DFT results

Sr2Sb2O7 weberite, -2.4% biaxial strain in the (001) plane, other dimensions held by DFT-r2SCAN => static dielectric constant 12.2
In3Co2 in No. 164 by PET-OMat-S (machine-learned potential) => lowest zone-center optical phonon frequency (negative if imaginary) 107.0 cm⁻¹
FePtCu2 in P4mm by TM => net magnetic moment μ 0.78 Bohr magnetons per atom
AlGa2PAs2 in I-4m2, +2% uniaxial strain along [100] by TPSSh => computed band gap Eg 1.87 eV
GaIrHf in No. 216 by vdW-DF2 => lowest zone-center optical phonon frequency (negative if imaginary) 101.0 cm⁻¹
Cu2GeTe3 in No. 44 by DFT-PBEsol (remark: without LO-TO splitting) => maximum zone-center phonon frequency (no LO-TO splitting) 217 cm⁻¹
CaAuLi in Imm2, at 6 GPa by BEEF-vdW => computed band gap Eg 0.00 eV; vs measured: CaAuLi (Pnma) at ambient pressure: band gap = 0 eV (metallic, no gap)
Al4Nb2La in No. 139 by DFT-HSE06 => lowest zone-center optical phonon frequency (negative if imaginary) 121.9 cm⁻¹
K2SeO3 in No. 164 by DFT-HSE06 => computed band gap Eg 5.75 eV
Zn2LaMg2 in No. 139, -3% biaxial strain in the (110) plane by TM (remark: doubtful) => energy relative to the unstrained structure 14.68 meV per atom
LiNO2 in Amm2 by DFT-r2SCAN => mass per unit volume 1.822 g cm⁻³, mean NN distance 1.455 angstrom, lattice parameter a 2.925 angstrom, b-axis lattice constant 4.937 angstrom, cell length c 6.683 angstrom, average of the 10 shortest interatomic distances from the Li site 2.578 angstrom
Al3Au2 in No. 164 by DFT-HSE06 => enthalpy of formation -0.34 eV atom⁻¹
LuAg3Br6 in No. 146 by DFT-PBEsol (remark: doubtful) => direction-averaged hole mass mh (harmonic mean) 1.639 m₀
Mo3Ta in No. 225 by WC (remark: without LO-TO splitting) => maximum zone-center phonon frequency (no LO-TO splitting) 235 cm⁻¹
2H-WS2 in P63/mmc, +2.4% shear strain between [0001] and [11-20] by rev-vdW-DF2 => energy relative to the unstrained structure 0.547 meV per atom, τ_shear 0.395 GPa
NiRh4 in No. 87 by DFT-PBEsol => enthalpy of formation 0.03 eV atom⁻¹
ZnSeSC2O6F6 in No. 146 by r2SCAN+D3(BJ) => enthalpy of formation -1.41 eV atom⁻¹
TiPt6Pd in P4/mmm by EAM (force field) => elastic constant C44 72.29 GPa, Voigt-Reuss-Hill Poisson ratio ν_VRH 0.397, longitudinal sound velocity vl (polycrystalline) 4.254 km/s, speed of sound (shear waves, polycrystal) 1.761 km/s, θD^el 239.5 K
Ni2VPO7 in Cm by DFT-PBEsol => volume 10.8 Å³ per atom
Zn4Sr3BaO8 in No. 6 by DFT-r2SCAN => static dielectric constant 14.4
Al4TaSc in No. 216 by DFT-HSE06 (remark: doubtful: it includes the strain energy of another functional's geometry) => enthalpy of formation -0.41 eV atom⁻¹
Zn2LiNaRb2O4 in No. 8 by AK13 => computed band gap Eg 3.51 eV
MoWS4 in No. 187, -3% uniaxial strain along [11-20] by r2SCAN+rVV10 => energy relative to the unstrained structure 12.79 meV per atom, applied uniaxial stress (σ > 0 for tension) -7.728 GPa
Ni2Ir2GeSi in No. 99 by DFT-r2SCAN => computed band gap Eg 0.00 eV
ZnAu3 in No. 123 by DFT-PBEsol => compression modulus 160 GPa
CuGePO in No. 160 by DFT-r2SCAN (remark: without LO-TO splitting) => maximum zone-center phonon frequency (no LO-TO splitting) 682 cm⁻¹
In3AlS6 in R3 by MACE-MPA-0 (machine-learned potential) => elastic constant C44 20.20 GPa, Voigt-Reuss-Hill Poisson ratio ν_VRH 0.351, longitudinal sound velocity vl (polycrystalline) 5.047 km/s, speed of sound (shear waves, polycrystal) 2.418 km/s, θD^el 292.0 K
PdAuCa2 in No. 123 by DFT-r2SCAN => volume 22.5 Å³ per atom
GaCoFeV in No. 216, +0.8% biaxial strain in the (001) plane by SCAN (remark: doubtful) => electronic density of states near the Fermi level (within about 0.2 eV) 0.522 states/eV per atom, avg. Fermi velocity vF 2.110 10⁵ m/s, spin polarisation in the vicinity of the Fermi level 77.78 %, maximum local spin moment 0.969 μB
AgYLaSr in No. 99, on the lattice of CaLaYAg by DFT (LDA) (remark: doubtful) => avg. Fermi velocity vF 3.151 10⁵ m/s
Zn2HgMgTe4 in No. 156, -3% biaxial strain in the (0001) plane, other dimensions held by PET-OMat-S (machine-learned potential) => lowest zone-center optical phonon frequency (negative if imaginary) 23.14 cm⁻¹
NbTaC2 in No. 59 by DFT-PBEsol => compression modulus 333 GPa